First-principles data

PET-OMat-S (machine-learned potential) run on Au2CuInSn4 (P2/m, #10) finished: volume = 24.3 Å³/atom
RPBE run on tantalum mononitride (P-62m, #189), uniaxial strain ε = +0.8% along [0001] finished: calculated band gap = 0.00 eV; vs observed: unstrained TaN (ε, hexagonal, P-62m): band gap = 0 eV (a metal, no gap)
HSE06 run on MoSeTe, sheet finished: calculated band gap = 1.94 eV
vdW-DF2 run on CoMgO2 (P3m1, #156) (remark: not the ground state; doubtful: it includes the strain energy of another functional's geometry) finished: energy of formation = -1.99 eV/atom
PBE run on Co2FeMn (P2/m, #10), uniaxial strain ε = +2% along [100] finished: lattice constant a = 2.525 Å, lattice constant b = 3.995 Å, lattice constant c = 4.692 Å, density = 8.135 g/cm³, mean distance to the nearest neighbour = 2.446 Å, shortest distance from Fe to its first shell of neighbours = 2.440 Å
LDA run on CdHfP2 (R3m), at 1 GPa finished: calculated smallest direct gap = 1.680 eV
PBEsol+D3 run on ordered GaP0.5As0.5 (Pmn21, #31) finished: calculated band gap = 1.08 eV; vs observed: GaP0.5As0.5 (alloy, F-43m): band gap = 2.0 eV (300 K)
PBEsol run on ordered SnS1.25Se0.75, two-dimensional crystal, in-plane strain: +2.4%, biaxial finished: mean distance to the nearest neighbour = 2.623 Å, height between the outermost atoms = 3.298 Å, shortest distance from Sn to its first shell of neighbours = 2.584 Å, longest distance from Sn to its first shell of neighbours = 2.725 Å